First-principles data

AM05 gives NaCl-type lanthanum phosphide a bulk elastic modulus of 76 GPa. As measured, it has a bulk modulus of 67 GPa. PET-OMat-S (machine-learned potential) predicts that dicobalt phosphide in Fm3̄m (on the lattice of Ir2P) has a bulk elastic modulus of 54 GPa. Stillinger-Weber (force field) predicts that Hg₆SeS₂Te₃ in P31m has a bulk elastic modulus of 49 GPa. PET-OMAD-S+D3(BJ) (machine-learned potential) gives In₃PAsSb in Imm2 a bulk elastic modulus of 57 GPa. MACE-MPA-0 (machine-learned potential) predicts that Ti₃Ta₂Rh₄Cu in P4mm has a bulk elastic modulus of 193 GPa. TPSS predicts that cubic BaCl2 in Fm-3m has a bulk elastic modulus of 29 GPa. In experiments on BaCl2 (Pnma), the bulk modulus is 47.2 GPa. DFT (PBE) gives strontium bromide in Fm3̄m (on the lattice of SrCl2) a bulk elastic modulus of 56 GPa. Stillinger-Weber (force field) gives Cd₄SSeTe₂ in R3m a bulk elastic modulus of 48 GPa. DFT (PBEsol) gives SrCaNb₂O₆ in Fm3̄m a bulk elastic modulus of 191 GPa. DFT-LDA predicts that δ′-niobium mononitride in P6₃/mmc has a bulk elastic modulus of 344 GPa. Experiment gives NbN (hexagonal epsilon-NbN, P63/mmc) a bulk modulus of 360 GPa (powder, synchrotron XRD in diamond-anvil cell). PET-OMat-S (machine-learned potential) predicts that YSc₂Al₂N₅ in R3̄m has a bulk elastic modulus of 195 GPa. DFT (PBEsol) predicts that In₅AlP₃As₃ in P3m1 has a bulk elastic modulus of 64 GPa. PET-OMat-S (machine-learned potential) gives Ti₂NbCo₂Al₃ in Pmm2 a bulk elastic modulus of 134 GPa. PET-MAD-S 1.6 (machine-learned potential) predicts that CuBaGaF6 in P312 has a bulk elastic modulus of 60 GPa. DFT (r2SCAN) predicts that TiWC in P3m1 has a bulk elastic modulus of 257 GPa. MACE-MPA-0+D3(BJ) (machine-learned potential) gives BaCaSb₄O₁₂ in P3̄1m a bulk elastic modulus of 97 GPa. DFT-LDA predicts that InScN2 in P3m1 has a bulk elastic modulus of 88 GPa. SevenNet-0+D3(BJ) (machine-learned potential) predicts that CdInAlO₄ in R3m has a bulk elastic modulus of 154 GPa. DFT (PBE) predicts that vacancy-ordered double perovskite cesium zirconium iodide has a bulk elastic modulus of 8 GPa. PET-MAD-S 1.6 (machine-learned potential) gives Pb₄P in I4/mmm a bulk elastic modulus of 30 GPa. MACE-MPA-0+D3(BJ) (machine-learned potential) gives Ba₂ZrPbO₆ in P4/mmm a bulk elastic modulus of 132 GPa. DFT (PBE) predicts that ZnAg3 in Cmmm has a bulk elastic modulus of 91 GPa. SCAN predicts that tungsten has a bulk elastic modulus of 343 GPa. As measured, W (Im-3m) has a bulk modulus of 311 GPa (293 K). DFT-LDA predicts that Ga₃Al₃As₅Sb in P3m1 has a bulk elastic modulus of 69 GPa.